## Zn3Ge (Pmmn, no. 59), on the lattice of Cu3Ge
BEEF-vdW results
density of states within about 0.4 eV of the Fermi level: 0.278 states/eV per atom

## Sn4S6TeSe (Pm, no. 6)
r²SCAN+rVV10 results
density of states within about 0.4 eV of the Fermi level: 0.257 states/eV per atom

## Pd2CoNiSb8 (P-1, no. 2), +1.5% biaxial strain in the (001) plane, other dimensions held
PBEsol results
density of states within about 0.4 eV of the Fermi level: 0.487 states/eV per atom
energy relative to the unstrained cell: 7.143 meV/atom
mean in-plane stress, positive in tension: 3.374 GPa

## InNiF6 (R-3, no. 148), spins ferromagnetic
LDA results
density of states within about 0.4 eV of the Fermi level: 0.344 states/eV per atom
spin polarisation near the Fermi level: 81.75 %
largest spin moment on one atom: 0.768 μB

## HfMo2S8 (C2/m, no. 12)
r²SCAN+rVV10 results
density of states within about 0.4 eV of the Fermi level: 0.181 states/eV per atom

## Sc2Zr6AsP3 (Amm2, no. 38)
WC results
density of states within about 0.4 eV of the Fermi level: 0.616 states/eV per atom

## TiWNi2Si2 (P21/m, no. 11), at 7.5 GPa
vdW-DF3-opt2 results
density of states within about 0.4 eV of the Fermi level: 0.609 states/eV per atom

## Re3Pb (P4mm), on the lattice of Mn3Pb
r2SCAN results
density of states within about 0.4 eV of the Fermi level: 0.743 states/eV per atom

## ScCu2O4 (I41/a)
r2SCAN results
density of states within about 0.4 eV of the Fermi level: 0.257 states/eV per atom
spin polarisation near the Fermi level: 87.65 %
largest spin moment on one atom: 0.316 μB

## LaCo2Ge2 (I4/mmm, no. 139)
PBEsol+U+SOC results
density of states within about 0.4 eV of the Fermi level: 0.846 states/eV per atom

## Ti3C2Si MAX phase
vdW-DF-cx results
density of states within about 0.4 eV of the Fermi level: 0.313 states/eV per atom

## Cr2MoVN4 (P3m1, no. 156), P3m1 order with 4% unlike pairs
r2SCAN results
density of states within about 0.4 eV of the Fermi level: 0.536 states/eV per atom
energy relative to the P-6m2 order with 18% unlike pairs: 19.34 meV/atom

## TaSn2PtS8 (P2/m, no. 10), +1% biaxial strain in the (001) plane, other dimensions held
rev-vdW-DF2 results
remark: doubtful: the average over energy may be far from the value at the Fermi level itself, and can even change the other way
density of states within about 0.4 eV of the Fermi level: 0.248 states/eV per atom

## L10 PtFe (P4/mmm), +1.6% biaxial strain in the (001) plane
PBEsol results
remark: not the ground state
density of states within about 0.4 eV of the Fermi level: 1.209 states/eV per atom
largest spin moment on one atom: 2.949 μB
energy relative to the unstrained cell: 5.918 meV/atom
mean in-plane stress, positive in tension: 4.786 GPa
lab value: PtFe (P4/mmm): ordered moment = 2.8 μB (for Fe, by neutron diffraction, on a bulk sample)

## NiBi2O6 (P42/mnm), spins ferromagnetic
WC results
density of states within about 0.4 eV of the Fermi level: 0.411 states/eV per atom
spin polarisation near the Fermi level: -23.39 %
largest spin moment on one atom: 1.482 μB

## TiNbMo2N4 (P-3m1, no. 164)
r2SCAN results
remark: doubtful: the average over energy may be far from the value at the Fermi level itself, and can even change the other way
density of states within about 0.4 eV of the Fermi level: 0.527 states/eV per atom

## CaHfN2 (Imma, no. 74), P-1 order
r2SCAN results
density of states within about 0.4 eV of the Fermi level: 0.072 states/eV per atom
energy relative to the R-3m order: 176.9 meV/atom

## CeNiMg3Al (Cmcm, no. 63)
optB88-vdW+SOC results
density of states within about 0.4 eV of the Fermi level: 1.695 states/eV per atom
largest spin moment on one atom: 0.608 μB
largest orbital moment on one atom, in size: 0.574 μB

## Ni2Ge3Si (Aem2, no. 39), at 6 GPa
PBEsol results
density of states within about 0.4 eV of the Fermi level: 0.342 states/eV per atom

## Pd8SbP2 (C2/m, no. 12), +1.5% biaxial strain in the (100) plane, other dimensions held
r²SCAN+SOC results
density of states within about 0.4 eV of the Fermi level: 0.391 states/eV per atom

## TaCo3 (R-3m)
r2SCAN results
density of states within about 0.4 eV of the Fermi level: 0.894 states/eV per atom

## tetragonal Mo5Si3 (I4/mcm, no. 140), -0.75% uniaxial strain along [110]
r2SCAN results
density of states within about 0.4 eV of the Fermi level: 0.611 states/eV per atom
energy relative to the unstrained cell: 1.016 meV/atom
uniaxial stress, positive in tension: -2.925 GPa

## VO (R-3m, no. 166), started as R-3m
HSE06 results
density of states within about 0.4 eV of the Fermi level: 0.488 states/eV per atom

## Ni2AuIn (Fm-3m, no. 225)
r2SCAN results
density of states within about 0.4 eV of the Fermi level: 0.602 states/eV per atom

## IrPtCo6Si4 (Pm, no. 6), +1% biaxial strain in the (001) plane
r2SCAN results
density of states within about 0.4 eV of the Fermi level: 0.548 states/eV per atom
spin polarisation near the Fermi level: -34.89 %
largest spin moment on one atom: 1.283 μB

## Ag2GeS3 (Cm, no. 8)
rVV10 results
density of states within about 0.4 eV of the Fermi level: 0.405 states/eV per atom

## Pb3MgHg2Te6 (Cmmm), at 8 GPa
r2SCAN results
density of states within about 0.4 eV of the Fermi level: 0.237 states/eV per atom

## C12H16Cl2AuN4O2 (P-1, no. 2), -1.6% biaxial strain in the (001) plane
optB88-vdW results
remark: doubtful: the average over energy may be far from the value at the Fermi level itself, and can even change the other way
density of states within about 0.4 eV of the Fermi level: 0.074 states/eV per atom

## ReMo2PtTe8 (P2/m)
optB88-vdW results
density of states within about 0.4 eV of the Fermi level: 0.923 states/eV per atom

## Pb3Nb2HfO9 (P-3m1)
PBEsol results
density of states within about 0.4 eV of the Fermi level: 0.341 states/eV per atom
shear modulus (Hill average): 49.22 GPa
Young's modulus (Hill average): 135.7 GPa
elastic constant C11: 251.0 GPa
elastic constant C12: 144.2 GPa
elastic constant C13: 167.8 GPa

## Pd8AuGe2 (C2/m), -3% biaxial strain in the (001) plane
PBEsol results
density of states within about 0.4 eV of the Fermi level: 0.478 states/eV per atom
energy relative to the unstrained cell: 17.93 meV/atom
mean in-plane stress, positive in tension: -5.902 GPa

## Ta5Ga3 (I4/mcm, no. 140)
PBEsol results
density of states within about 0.4 eV of the Fermi level: 0.584 states/eV per atom